First-principles data

| formula | symmetry | case | experimental value | method | remark | calculated smallest direct gap [eV] |
|---|---|---|---|---|---|---|
| MoS2 | - | sheet | - | WC | - | 1.797 |
| half-Heusler TiPtSn | No. 216 | biaxially strained by +1.5% in the (001) plane | - | DFT (PBE) | - | 1.357 |
| Ge5Si7 | P3m1 | +1% uniaxial strain along [1-100] | - | hybrid DFT (HSE06) | - | 0.997 |
| zirconium disulfide | - | sheet, biaxial strain ε<sub>∥</sub> = +1.5% | - | HSE06@PBE | - | 2.283 |
| CdZn<sub>2</sub>O<sub>3</sub> | No. 156 | biaxially strained by +2% in the (0001) plane | - | DFT (PBE) | doubtful: the gap is so narrow that the bands may be crossed or inverted | 0.082 |
| hexagonal cadmium sulfide | - | - | band gap = 2.42 eV | DFT (LDA) | - | 0.928 |
| Ta2O5 | I4/mmm | at 5 GPa | Ta2O5 (Amm2) at ambient pressure: band gap = 4.0 eV (powder, diffuse reflectance) | DFT (PBE) | - | 1.789 |
| ordered Ge<sub>0.5</sub>Si<sub>0.5</sub>O<sub>2</sub> | No. 4 | [100] axis strained uniaxially by +1.5% | - | GW (G₀W₀@PBE) | - | 7.721 |
| PbGeSi14 | P-42m | -0.8% uniaxial strain along [001] | - | hybrid DFT (HSE06) | - | 0.603 |
| Zr<sub>2</sub>SnPtS<sub>8</sub> | - | sheet | - | DFT (PBE) | - | 0.940 |
| CsLaS<sub>2</sub> | No. 166 | - | - | HSE06@PBE | - | 3.516 |
| AlBiO<sub>4</sub> | No. 154 | - | - | PBEsol+D3(BJ) | - | 1.286 |
| NaLiIr2O4 | P2/m | +1.2% biaxial strain in the (010) plane | - | HSE06@PBE | - | 2.937 |
| In<sub>2</sub>BAl<sub>3</sub>N<sub>6</sub> | No. 8 | - | - | DFT (LDA) | - | 1.831 |
| YScAlN<sub>3</sub> | No. 156 | - | - | r2SCANh | - | 2.642 |
| BaH<sub>2</sub>GeO<sub>4</sub> | No. 122 | at 6 gigapascals | - | mBJ | - | 7.037 |
| cubic perovskite cesium lead chloride | - | - | - | GW (G₀W₀@PBE) | - | 3.529 |
| K2NiF4-type Sr<sub>2</sub>HfO<sub>4</sub> | - | [100] axis strained uniaxially by +2% | - | DFT (PBE) | - | 3.769 |
| Rb4PtPdF12 | R-3m | -0.8% biaxial strain in the (0001) plane | - | rev-vdW-DF2 | - | 1.583 |
| Pb<sub>3</sub>HfZrTiO<sub>9</sub> | No. 156 | biaxially strained by +2% in the (0001) plane | - | PBE0 | - | 4.712 |
| Sc2SeTe2 | - | sheet | - | GLLB-SC | - | 2.017 |
| Sc<sub>2</sub>AlN<sub>3</sub> | No. 164 | [0001] axis strained uniaxially by +2.4% | - | hybrid DFT (HSE06) | - | 2.966 |
| rutile GeO2 | P42/mnm | - | band gap = 4.68 eV (rutile) | AM05 | - | 1.145 |
| anatase titanium dioxide | - | [100]–[001] shear strain: +4.5% | unstrained TiO2 (anatase, I41/amd): smallest direct gap = 3.98 eV (experiment quoted from earlier work) | DFT (PBEsol) | - | 2.422 |
| antimony oxybromide | - | sheet | - | DFT (r2SCAN) | - | 2.136 |
| ordered GeS<sub>0.25</sub>Se<sub>0.75</sub> | No. 6 | at 2 gigapascals | - | B3LYP | - | 1.929 |
| ordered PbZr<sub>0.5</sub>Ti<sub>0.5</sub>O<sub>3</sub> | No. 123 | - | - | B3LYP | - | 3.846 |
| ordered Ba<sub>0.5</sub>Sr<sub>0.5</sub>Hf<sub>0.5</sub>Ti<sub>0.5</sub>O<sub>3</sub> | No. 216 | biaxially strained by -1.5% in the (001) plane | - | GW (G₀W₀@PBE) | - | 4.055 |
| ordered Hf<sub>0.5</sub>Zr<sub>0.5</sub>SSe | No. 6 | [010] axis strained uniaxially by +0.8% | - | WC | - | 0.557 |
| ScBN<sub>2</sub> | No. 156 | - | - | DFT (PBEsol) | - | 1.927 |
| ordered AlAs<sub>0.5</sub>Sb<sub>0.5</sub> | No. 160 | - | - | DFT (PBE) | - | 0.548 |
| CaCd<sub>2</sub>Sb<sub>2</sub> | No. 164 | - | - | SCAN | - | 0.382 |